{"compound": "NiCu2", "space_group": "Immm", "system": "neutral Ni vacancy, 27-atom cell", "method": "r2SCAN+rVV10", "remark": "doubtful", "average DOS within approximately ±0.4 eV of the Fermi level [states/eV per atom]": 0.731}
{"compound": "ordered Mg₀.₂₅Zn₀.₇₅O", "space_group": "P3m1, #156", "system": "neutral Zn vacancy (site 1 of 3), 32-atom cell", "method": "r²SCAN", "remark": "doubtful: the moment doesn't fit the electron count, so bands are partly filled on this k-mesh", "calculated widest gap in the density of states around EF [eV]": 1.696, "calculated energy gap between occupied and unoccupied states [eV]": 0.000, "lab value": "Mg0.25Zn0.75O (alloy, P63mc): band gap = 3.83 eV (film, optical absorption)"}
{"compound": "Sb₂SeTe₂", "space_group": "R3m, #160", "system": "freestanding sheet, 1 layer", "method": "r2SCAN+D4", "remark": "doubtful: it includes the strain energy of another functional's geometry", "formation enthalpy [eV atom⁻¹]": -0.11}
{"compound": "delafossite silver aluminate(11-20)", "space_group": "R-3m, #166", "system": "8.6 Å film", "method": "HSE06@PBE", "calculated direct gap Eg,dir [eV]": 2.795}
{"compound": "scotlandite (lead sulfite)", "system": "(010) face, 10.6 Å film", "method": "HSE06@PBE", "electron affinity (EA) [eV]": 2.70}
{"compound": "TaRuNiAl", "space_group": "P4mm, #99", "method": "GGA-PBEsol", "cell volume per atom [Å3/atom]": 13.8}
{"compound": "CaTiO₂Te(11-20)", "space_group": "P3m1, #156", "system": "7.3 Å film", "method": "GGA-PBEsol", "electron affinity (EA) [eV]": 3.38}
{"compound": "ordered Sn₀.₅Ge₀.₅O₂", "space_group": "Cmmm, #65", "system": "neutral O vacancy (next to 2 Ge and 1 Sn), 24-atom cell", "method": "HSE06@PBE", "calculated widest gap in the density of states around EF [eV]": 2.358, "calculated energy gap between occupied and unoccupied states [eV]": 2.358}
{"compound": "hexagonal antiperovskite Ba₃NBi", "method": "GGA-PBE", "crystal density [g cm⁻³]": 6.048, "average nearest-neighbour interatomic distance [Å]": 2.928, "unit-cell edge length a [Å]": 7.726, "c [Å]": 6.745, "average distance d_avg from Bi to the 12 nearest atoms [Å]": 3.990, "lab value": "a = 7.613, c = 6.681 Å (Guinier powder XRD)"}
{"compound": "Hf₆ZrTiC₂N₆", "space_group": "Pm, #6", "method": "PET-MAD-S 1.6 (machine-learned potential)", "GH [GPa]": 149.2, "E_Hill [GPa]": 365.2, "max. Γ phonon freq. (computed cell) [cm⁻¹]": 644.0, "enthalpy of mixing ΔH_mix from the R3m end members Hf₃ZrCN₃ and Hf₃TiCN₃ [meV/atom]": 5.310}
{"compound": "Bi₃SbTe₆", "system": "freestanding sheet", "method": "PBE+D4", "electron affinity (EA) [eV]": 4.34}
{"compound": "GdScO3", "space_group": "Pnma", "system": "(100) surface, 8.7 Å film", "method": "rigid-ion Morse (force field)", "surface energy γ [J/m²]": 1.44}